Simulation summary

When AsB4P2Sb (space group Amm2) (at a pressure of 7.5 GPa) is calculated with PBEsol, the theoretical E_g is 0.4 eV.

When KO (space group C2/m) is calculated with PBEsol, the mean atomic volume is 19 Å³ per atom. In the lab, KO (Cmce) shows a volume of 19.10 Å³/atom (diffraction).

When AgAlSc2 (space group P4/mmm) is calculated with r2SCAN, the mean atomic volume is 20 Å³ per atom.

When rhombohedral Ni3Se2 (space group R32) is calculated with r2SCAN, the mean atomic volume is 15 Å³ per atom. In the lab, it shows a volume of 15.21 Å³/atom (diffraction).

When In2S8Zn5 (space group I-4m2) is calculated with r2SCAN, the average electron effective mass is 0.20 m_0.

When Ti3Cu4Sn2 (space group P-62m) is calculated with r²SCAN+SOC, the mean atomic volume is 16 Å³ per atom.

We ran vdW-DF-cx on Ir3Ge (space group I4/mcm) (remark: doubtful: it includes the strain energy of another functional's geometry) and found that its formation energy from the elements is -0.1 eV atom⁻¹.

When B2LuRu2 (space group I4/mmm) is calculated with r2SCAN, the density of states within about 0.2 eV of the Fermi energy is 0.348 states/eV per atom, the isotropic shear modulus μ (Hill approximation) is 61.72 GPa, the Young's modulus (Voigt–Reuss–Hill average) is 159.4 GPa, the elastic tensor component C11 is 295.5 GPa, the elastic tensor component C12 is 94.80 GPa and the elastic tensor component C13 is 52.84 GPa.